Simulation summary

DFT-PBEsol run on In₂Cu₂Hf₃Se₈ (indium copper hafnium selenide) (P-1), point defect Te_{Se} (site 3 of 4), site fraction 1/16 finished: computed widest gap near the Fermi level = 0.346 eV, computed gap between filled and empty levels = 0.346 eV
DFT-HSE06 run on Ge₂As₂Te₅ (P-3m1), point defect Cl_{Ge}, site fraction 1/8 finished: computed widest gap near the Fermi level = 0.340 eV, computed gap between filled and empty levels = 0.000 eV
DFT-HSE06 run on MgZn₂Se₂Te (P3m1), point defect As_{Se} (site 4 of 4), site fraction 1/12 finished: computed widest gap near the Fermi level = 1.637 eV, computed gap between filled and empty levels = 0.000 eV
r2SCAN+D3(BJ) run on alpha-PbO2-type SnO₂ (Pbcn) finished: computed widest gap near the Fermi level = 2.160 eV, computed gap between filled and empty levels = 2.160 eV [measured: SnO2 (Pbcn): band gap 3.74 eV (film, optical transmission)]